First-principles data

Within HSE06, Ge8S3Se4Te (No. 6) is found to have a calculated largest energy gap near the Fermi level of 1.358 eV and a calculated energy separation between the highest filled and lowest empty states of 1.358 eV.
Within LDA, Cd2GeSe4 (No. 121) is found to have a calculated largest energy gap near the Fermi level of 1.222 eV and a calculated energy separation between the highest filled and lowest empty states of 1.222 eV.
Within HSE06, pyrite-type PdN2 (Pa-3) (remark: doubtful: the k-points may have missed a band edge, or a crossing of bands) is found to have a calculated largest energy gap near the Fermi level of 0.901 eV and a calculated energy separation between the highest filled and lowest empty states of 0.901 eV.
Within r2SCAN+D3(BJ), Janus SnSSe (P3m1) is found to have a calculated largest energy gap near the Fermi level of 1.049 eV and a calculated energy separation between the highest filled and lowest empty states of 1.049 eV. In experiments on SnSSe (alloy, P-3m1), the band gap is 1.59 eV (nanostructure, diffuse reflectance).
Within HSE06+D3(BJ), a Li-on-Si substitution in orthorhombic silicon disulfide (No. 72) (1 in 12) is found to have a calculated largest energy gap near the Fermi level of 2.182 eV, a calculated energy separation between the highest filled and lowest empty states of 1.302 eV, a net spin magnetisation per cell of 1 μ_B and a largest single-site spin moment (m_max) of 0.370 μ_B.
Within HSE12s, a neutral F-site vacancy in RhNiF6 (No. 149) (24-atom cell) (remark: doubtful) is found to have a calculated largest energy gap near the Fermi level of 1.773 eV, a calculated energy separation between the highest filled and lowest empty states of 1.334 eV, a net spin magnetisation per cell of 6 μ_B and a largest single-site spin moment (m_max) of 1.823 μ_B.
Neutral interstitial Y in YHBrI (No. 160) (28-atom cell) was studied in optB88-vdW, where its calculated largest energy gap near the Fermi level equals 2.555 eV and its calculated energy separation between the highest filled and lowest empty states equals 0.000 eV.
Be3Cd12AsSe14 (I-4) was studied in HSE06, where its calculated largest energy gap near the Fermi level equals 1.157 eV, its calculated energy separation between the highest filled and lowest empty states equals 0.238 eV and its largest single-site spin moment (m_max) equals 0.279 μ_B.
Within HSE06, Zn7SeTe6 (No. 160) is found to have a calculated largest energy gap near the Fermi level of 1.657 eV and a calculated energy separation between the highest filled and lowest empty states of 1.657 eV.
Within HSE06, Sr3AlO4H (I4/mcm) is found to have a calculated largest energy gap near the Fermi level of 6.043 eV and a calculated energy separation between the highest filled and lowest empty states of 6.043 eV.
An Ag-on-Ta substitution in trirutile-type nickel tantalate (12.5% Ag) was studied in r²SCAN, where its calculated largest energy gap near the Fermi level equals 0.927 eV and its calculated energy separation between the highest filled and lowest empty states equals 0.029 eV.
Within HSE06, a C-on-Si substitution in high-pressure clinoenstatite (magnesium metasilicate) (25% C) is found to have a calculated largest energy gap near the Fermi level of 6.367 eV and a calculated energy separation between the highest filled and lowest empty states of 6.367 eV. Measurements on undoped MgSiO3 (enstatite, Pbca) find a band gap of 8.8 eV (300 K, normal-incidence specular reflectance).
Within LC-ωPBE, a Ru-on-Zn substitution in 2H-zinc sulphide (1 in 18) (remark: doubtful: a missing or small moment may come from starting with too little spin, or none) is found to have a calculated largest energy gap near the Fermi level of 3.566 eV, a calculated energy separation between the highest filled and lowest empty states of 0.000 eV, a net spin magnetisation per cell of 2 μ_B and a largest single-site spin moment (m_max) of 1.468 μ_B. Measurements on undoped ZnS (2H, P63mc) find a band gap of 3.91 eV (2 K, gap at Gamma).
A neutral Sc-on-Ag antisite (site 2 of 2) in Sc3PdAg3O8 (C2/m) (30-atom cell) was studied in HSE06 (remark: doubtful), where its calculated largest energy gap near the Fermi level equals 0.636 eV.
A Cl-on-Se substitution in a sheet of gallium selenide (GaSe) (1 in 18) was studied in r²SCAN, where its calculated largest energy gap near the Fermi level equals 2.147 eV and its calculated energy separation between the highest filled and lowest empty states equals 0.000 eV.
Within HSE06, Zn substituting for Mg in Rb2MgMnF6 (P4/mmm) (1 in 4) (remark: not the ground state) is found to have a calculated largest energy gap near the Fermi level of 4.811 eV, a calculated energy separation between the highest filled and lowest empty states of 4.811 eV, a net spin magnetisation per cell of 20 μ_B and a largest single-site spin moment (m_max) of 4.436 μ_B.
A Cd-on-Ga substitution in Al3GaN3P (No. 6) (1 in 4) was studied in HSE06 (remark: doubtful), where its calculated largest energy gap near the Fermi level equals 0.865 eV, its net spin magnetisation per cell equals 0.000 μ_B and its largest single-site spin moment (m_max) equals 0.000 μ_B.
Within r²SCAN, Li substituting for B (6-fold site) in α-B (R-3m) (1 in 48) is found to have a calculated largest energy gap near the Fermi level of 0.304 eV and a calculated energy separation between the highest filled and lowest empty states of 0.304 eV. In the lab, undoped B (phase not stated) shows a band gap of 1.55 eV (298 K).
Within mBEEF, a Sb-on-Te substitution in Mg2TeCl2 (No. 166) (14.3% Sb) (remark: doubtful: the moment doesn't fit the electron count, so bands are partly filled on this k-mesh) is found to have a calculated largest energy gap near the Fermi level of 1.199 eV and a calculated energy separation between the highest filled and lowest empty states of 0.000 eV.
Within HSE06, a B-on-Be substitution in BeLi2SiTe4 (No. 82) (1 in 4) is found to have a calculated largest energy gap near the Fermi level of 1.945 eV and a calculated energy separation between the highest filled and lowest empty states of 0.000 eV.
SnZn2Se4 (No. 111) was studied in HISS, where its calculated largest energy gap near the Fermi level equals 1.694 eV and its calculated energy separation between the highest filled and lowest empty states equals 1.694 eV.
Within HSE06, an Ir-on-Si substitution in β-cristobalite silica (No. 122) (1 in 16) (remark: doubtful) is found to have a calculated largest energy gap near the Fermi level of 2.839 eV. Measurements on undoped SiO2 (quartz, P3121) find a band gap of 9.0 eV (approximate).
Within r²SCAN, I substituting for Te in Y2Se2Te (Immm) (1 in 7) is found to have a calculated largest energy gap near the Fermi level of 1.772 eV and a calculated energy separation between the highest filled and lowest empty states of 0.000 eV.
Within EV93, a Si-on-Al substitution (site 2 of 2) in Al4BaO7 (No. 15) (1 in 8) is found to have a calculated largest energy gap near the Fermi level of 4.038 eV and a calculated energy separation between the highest filled and lowest empty states of 0.000 eV.